DFT results

Crystal; Symmetry; System; Method; Remark; Result; measured
CaCuNiSi2; I-4m2; -; DFT (r2SCAN); -; "lattice constant a 4.010 Å; cell parameter along the c axis 9.674 Å; density 4.663 g/cm3; mean nearest-neighbour (NN) spacing 2.487 Å"; -
Ca2GeSiZn2; P-6m2; -; WC; -; mean density of states in a window of roughly ±0.2 eV centred on E_F 0.231 states/eV per atom; -
FrBa2F5; I4/mmm; -; DFT-PBEsol; without LO-TO splitting; ω_max(Γ) 328 cm^-1; -
N3ScW; Pm; -; DFT-PBEsol; -; volume 13.4 Å³ per atom; -
YSc4AlN6; Pmmm; -; PET-OMAD-S+D3(BJ) (machine-learned potential); -; "isotropic shear modulus μ (Hill approximation) 155.7 GPa; E_VRH 372.4 GPa; Poisson's ratio from the Hill-averaged bulk and shear moduli 0.196; longitudinal sound speed in the polycrystalline material 9.285 km s⁻¹; polycrystalline transverse sound velocity 5.709 km s⁻¹; θ_D from the mean sound velocity 843.4 K"; -
1T-platinum(IV) sulfide; -; -; optB88-vdW; -; computed VBM–CBM gap 0.49 eV; band gap = 0.95 eV (layer-type structure)
CdSe4SnZn; I-4; -; SCAN+rVV10; -; volume 26.8 Å³ per atom; -
Ir2PtZn4; Cmmm; -; DFT (r2SCAN); -; bulk resistivity at room temperature 12.7 μΩ·cm; -
AuIr2Zn3; P4/mmm; -; HSEsol; -; volume 13.9 Å³ per atom; -
C6MgN6O6Sr2; R-3; -; DFT-PBEsol; -; m_e* 1.79 mₑ; -
Pb4SnTe5; Immm; -; hybrid DFT (HSE06); doubtful; m_e* 0.14 mₑ; -
CuNaO4Sc2; R-3m; 2:2 superlattice; DFT (r2SCAN); -; formation energy from the elements -2.74 eV per atom; -
Ba2HgTe2F2; P-4m2; -; PBE0; without LO-TO splitting; ω_max(Γ) 243 cm^-1; -
Ba2Zn4AlGaIn2; Amm2; -; DFT-PBEsol; -; compression modulus 51 GPa; -
La4Ag3Zn; P4/mmm; at 8 GPa; MS-PBEl; -; volume 24.1 Å³ per atom; -
AlCuSe4Si; I-4; -; DFT-PBEsol; -; compression modulus 48 GPa; -
As2CdP2Sn2Zn; C2; -; rSCAN; -; m_e* 0.04 mₑ; -
CaLaSe2; P4/mmm; -; DFT-PBEsol; -; "C13 17.69 GPa; C33 155.2 GPa; C44 22.34 GPa; direction-averaged Drude plasma frequency 4.234 eV; Drude ħω_p (ab-plane component) 4.316 eV; ω_p ∥ c 4.067 eV"; -
Al2KNbO6; R3; -; DFT-PBEsol; -; "C33 255.8 GPa; C44 56.07 GPa; Poisson's ratio from the Hill-averaged bulk and shear moduli 0.285; longitudinal sound speed in the polycrystalline material 7.579 km s⁻¹; polycrystalline transverse sound velocity 4.155 km s⁻¹; θ_D from the mean sound velocity 629.5 K"; -
AlIn2N5Y2; R-3m; -; hybrid DFT (HSE06); -; computed VBM–CBM gap 2.50 eV; -
NbS4W; Amm2; -; MACE-MPA-0 (machine-learned potential); doubtful: it includes the strain energy of another functional's geometry; formation energy from the elements -0.89 eV per atom; -
Mg5Au3; Cmmm; -; DFT (r2SCAN); doubtful: the k-mesh, or the interpolation on it, may be too coarse; "lattice constant a 6.982 Å; b 9.289 Å; cell parameter along the c axis 4.511 Å"; -
Cd3Mg2Se2Te3; R3m; -; MACE-MPA-0+D3(BJ) (machine-learned potential); -; compression modulus 42 GPa; -
Rb2PbCl6; P-3m1; -; DFT-PBEsol; doubtful; ε(0) 9.4; -
MgS3Zn2; P3m1; in the MgCd2S3 lattice; TASK; -; computed minimum direct energy gap 3.386 eV; -
cubic Sr2Si; Fm-3m; -0.8% biaxial strain in the (001) plane; GAM; -; volume 35.7 Å³ per atom; unstrained Sr2Si (Pnma): volume = 33.35 Å³/atom (diffraction)
CaCrMnP2; I-4m2; -; BLYP; doubtful: it includes the strain energy of another functional's geometry; formation energy from the elements -0.64 eV per atom; -
Cu3Pt2Sr; P6/mmm; in the SrPt2Au3 lattice; DFT (LDA); -; mean density of states in a window of roughly ±0.2 eV centred on E_F 0.420 states/eV per atom; -
FrTl2NbS4; I-42m; -; TASK; -; computed minimum direct energy gap 3.369 eV; -
copper(I) tetracyanoborate; P-43m; -2.4% biaxial strain parallel to (001), zero out-of-plane strain; DFT (r2SCAN); -; "mean nearest-neighbour (NN) spacing 1.263 Å; d_min(C–first shell) 1.148 Å; maximum first-shell C–neighbour separation r_max 1.148 Å"; -
Ge4TaV; C2/m; external pressure of 20 GPa; DFT (r2SCAN); -; volume 13.8 Å³ per atom; -
Al3C4Si2Ti3; P-3m1; -; DFT (LDA); -; mean density of states in a window of roughly ±0.4 eV centred on E_F 0.284 states/eV per atom; -